First-principles data

Calculations on orthorhombic LaBiO2Te [Pnma, no. 62] with r²SCAN+rVV10 yield a V/N of 21.0 Å^3/atom. Calculations on monoclinic CoTi2O4 [C2/m, no. 12] with r²SCAN+U yield a V/N of 11.2 Å^3/atom. Calculations on tetragonal UMn4P2 [P4_2/mnm, no. 136] with DFT (r2SCAN) yield a V/N of 15.1 Å^3/atom. With DFT-PBE, we obtain for rhombohedral CaTiN2 [R-3m, no. 166] a V/N of 11.7 Å^3/atom. Experiment gives CaTiN2 (Pmmn) a volume of 13.41 Å³/atom (293 K, diffraction). Calculations on tetragonal LaAlN2 [P4/nmm, no. 129] with r²SCAN+rVV10 yield a V/N of 13.1 Å^3/atom. With DFT-PBE, we obtain for tetragonal CsAuI3 a V/N of 44.8 Å^3/atom. In the lab, it shows a volume of 41.49 Å³/atom (297 K, diffraction). Calculations on triclinic Na4Cu3Cr6Se12 [P1, no. 1] with r²SCAN+rVV10 yield a V/N of 19.4 Å^3/atom. With r²SCAN+U+rVV10, we obtain for KMnF4 [C2/m] a V/N of 14.6 Å^3/atom. In the lab, KMnF4 (P21/c) shows a volume of 14.15 Å³/atom (293 K, diffraction). With DFT (r2SCAN), we obtain for monoclinic Cs3Rb4Ba2Ni [C2/m, no. 12] a V/N of 85.3 Å^3/atom. Calculations on monoclinic PdTa2S6 [C2/m, no. 12] with rev-vdW-DF2 yield a V/N of 18.5 Å^3/atom. As measured, PdTa2S6 (C2/m) has a volume of 19.25 Å³/atom (diffraction). Calculations on tetragonal NaCuBe2As2 [P4/nmm, no. 129] with HSEsol yield a V/N of 15.4 Å^3/atom. With r²SCAN+rVV10, we obtain for orthorhombic RbY2CuS4 [Cmcm, no. 63] a V/N of 23.1 Å^3/atom. Calculations on orthorhombic CuMoCl4 [Cmcm, no. 63] with r²SCAN+U+rVV10 yield a V/N of 21.6 Å^3/atom. With r²SCAN+rVV10, we obtain for CaCoSi2O6 [C2/c] a V/N of 10.9 Å^3/atom. Experimentally, CaCoSi2O6 (C2/c) has a volume of 11.09 Å³/atom (diffraction). With DFT (r2SCAN), we obtain for triclinic RbMn2(PO4)2 [P-1, no. 2] a V/N of 13.9 Å^3/atom. Calculations on tetragonal LiNi4O5 [I4/m, no. 87] with r²SCAN+U yield a V/N of 8.8 Å^3/atom.